PBE+U run on cubic SrVO₃ (remark: doubtful) finished: net moment = 0.20 μB/atom
DFT (PBE) run on tetragonal Fe₂CoPd (P4/mmm, #123), -3.6% uniaxial strain along [001] finished: net moment = 1.91 μB/atom
DFT (LDA) run on Ru3Co (Imm2), +3% uniaxial strain along [010] finished: net moment = 0.00 μB/atom
revPBE run on L10 NiFe (P4/mmm, #123), +3% uniaxial strain along [001] finished: net moment = 1.67 μB/atom; vs measured: unstrained NiFe (alloy, Fm-3m): saturation moment per atom = 1.64 μB (magnetic induction)
DFT (PBE) run on hexagonal CoAg (P6̄m2, #187), on the lattice of CoCu finished: net moment = 0.76 μB/atom
PBE+U run on triclinic Rb₄Mn₃O₆ (P1̄, #2) finished: net moment = 0.00 μB/atom
DFT (PBEsol) run on monoclinic Na₃MnCPO₇ (P2₁/m, #11), +1.6% uniaxial strain along [010] finished: net moment = 0.38 μB/atom
HSE03 run on Ba2HfRuO6 (P4/mmm), +1.6% biaxial strain in the (001) plane (remark: not the ground state; doubtful: the k-mesh, or the interpolation on it, may be too coarse) finished: net moment = 0.21 μB/atom
DFT (LDA) run on orthorhombic MnCoPtNi (Pmmm, #47) finished: net moment = 1.19 μB/atom
PBE+D3(BJ) run on CrVS4 (P2/m), +2% biaxial strain in the (001) plane finished: net moment = 0.30 μB/atom
rev-vdW-DF2 run on trigonal VHf₂Se₆ (P3̄m1, #164) finished: net moment = 0.12 μB/atom
DFT (LDA) run on hexagonal CdCePd (P6̄2m, #189) finished: net moment = 0.20 μB/atom